Compound & Symmetry & experimental value & Method & Formation energy [eV/atom] \\
\hline
lanthanum hafnium oxide pyrochlore & - & - & SCAN & -3.9 \\
LiEuPSe4 & Ama2 & - & r2SCAN+D3 & -1.1 \\
K3Cu3Th2S7 & Cmcm & - & r2SCAN0 & -1.7 \\
Pd2Ga & Pnma & formation enthalpy = -193.2 kJ/mol (powder, direct synthesis calorimetry) & DFT-PBE & -0.6 \\
fluorite cadmium(II) fluoride & - & formation enthalpy = -164.9 kcal/mol (298 K) & PBE+D3 & -2.2 \\
Cr3B4 & Immm & formation enthalpy = -281.2 kJ/mol (orthorhombic, 298 K) & MS2 & -0.3 \\
bytízite (Cu3SbSe3) & - & formation enthalpy = -164 kJ/mol (298 K, EMF) & optB88-vdW & -0.1 \\
SrHfO3 & Pnma & formation enthalpy = -426.26 kcal/mol (298 K) & B3LYP & -3.7 \\